{"compound": "ordered AlSe0.5S0.5", "space_group": "P-6m2", "method": "rev-vdW-DF2", "bulk modulus [GPa]": 33}
{"compound": "ordered Mg2Ge0.5Si0.5O4", "space_group": "F-43m", "method": "GGA-PBEsol", "bulk modulus [GPa]": 176}
{"compound": "ordered PdNiSi0.5Ge1.5", "space_group": "Pm", "method": "SevenNet-l3i5 (machine-learned potential)", "bulk modulus [GPa]": 132}
{"compound": "GaYN2", "space_group": "P-4m2", "method": "PBE+D3(BJ)", "bulk modulus [GPa]": 133}
{"compound": "ZrPdTe2S2", "space_group": "P2/m", "method": "PET-OMat-S (machine-learned potential)", "bulk modulus [GPa]": 34}
{"compound": "Cd7ZnTe8", "space_group": "P3m1", "method": "PET-OMat-S (machine-learned potential)", "bulk modulus [GPa]": 34}
{"compound": "FeIr3", "space_group": "Pm-3m", "method": "PET-OMat-S (machine-learned potential)", "remark": "not the ground state", "bulk modulus [GPa]": 149}
{"compound": "CaAl2", "space_group": "P6/mmm", "system": "started as P6/mmm", "measured": "CaAl2 (Fd-3m): bulk modulus 47 GPa", "method": "vdW-DF-cx", "bulk modulus [GPa]": 50}
{"compound": "Co3Ag", "space_group": "P-6m2", "method": "PET-OMat-S (machine-learned potential)", "bulk modulus [GPa]": 151}
{"compound": "CsAgO", "space_group": "Cmcm", "method": "PBE+U+D3", "bulk modulus [GPa]": 21}
{"compound": "B2 YZn", "space_group": "Pm-3m", "measured": "bulk modulus 64.2 GPa (single crystal, from single-crystal elastic constants)", "method": "GGA-PBE", "bulk modulus [GPa]": 60}
{"compound": "GeSi2", "space_group": "I-4m2", "method": "GGA-PBEsol", "bulk modulus [GPa]": 86}
{"compound": "ZrSe2", "space_group": "P-3m1", "system": "at 3 GPa", "method": "PBE+D3(BJ)", "bulk modulus [GPa]": 56}
{"compound": "B2 MnRh", "method": "GGA-PBE", "bulk modulus [GPa]": 186}
{"compound": "cubic perovskite cesium manganese fluoride", "system": "on the lattice of CsCdF3", "method": "r²SCAN", "bulk modulus [GPa]": 40}
{"compound": "ordered AlSe0.75S0.25", "space_group": "P3m1", "method": "PBE+D3(BJ)", "bulk modulus [GPa]": 31}
{"compound": "CsKBr2", "space_group": "R-3m", "system": "at 2 GPa", "method": "GGA-PBEsol", "bulk modulus [GPa]": 23}
{"compound": "Cd3ZnTe4", "space_group": "P-43m", "method": "GGA-PBEsol", "bulk modulus [GPa]": 44}
{"compound": "AgCuRu", "space_group": "P3m1", "method": "PET-OMat-S (machine-learned potential)", "bulk modulus [GPa]": 162}
{"compound": "Ag2PdSn", "space_group": "Pm", "method": "SevenNet-0 (machine-learned potential)", "bulk modulus [GPa]": 78}
{"compound": "ordered GaSe0.625S0.375", "space_group": "P3m1", "method": "PET-OMat-S+D3(BJ) (machine-learned potential)", "bulk modulus [GPa]": 33}
{"compound": "SnSi4CGe4", "space_group": "R3m", "method": "PET-OMat-S (machine-learned potential)", "bulk modulus [GPa]": 71}
{"compound": "fluorite-type Al2Cu", "space_group": "Fm-3m", "measured": "Al2Cu (I4/mcm): bulk modulus 117 GPa (powder, equation of state fit)", "method": "r²SCAN+rVV10", "bulk modulus [GPa]": 108}
{"compound": "TiSiO4", "space_group": "F-43m", "system": "started as F-43m", "method": "rigid-ion Morse (force field)", "bulk modulus [GPa]": 109}
{"compound": "Ga2BC2", "space_group": "I4/mmm", "method": "PET-OMAD-S (machine-learned potential)", "bulk modulus [GPa]": 128}
{"compound": "CoPO4", "space_group": "P3121", "method": "PET-OMat-S (machine-learned potential)", "bulk modulus [GPa]": 25}
{"compound": "Ba2MnCrO6", "space_group": "P4/mmm", "method": "MACE-MPA-0 (machine-learned potential)", "bulk modulus [GPa]": 108}
{"compound": "TlRbH2", "space_group": "P4/mmm", "method": "r²SCAN", "bulk modulus [GPa]": 21}
{"compound": "MnIn2TiO6", "space_group": "P-6m2", "method": "PET-OMat-S (machine-learned potential)", "bulk modulus [GPa]": 107}
{"compound": "Hg6SSe5", "space_group": "R3", "system": "on the lattice of Cd6SSe5", "method": "GGA-PBEsol", "bulk modulus [GPa]": 57}
{"compound": "TaWCN", "space_group": "Cm", "method": "PET-MAD-S 1.6 (machine-learned potential)", "bulk modulus [GPa]": 285}
{"compound": "Hg2ZnSTe2", "space_group": "P3m1", "system": "on the lattice of Cd2ZnSTe2", "method": "GGA-PBE", "bulk modulus [GPa]": 42}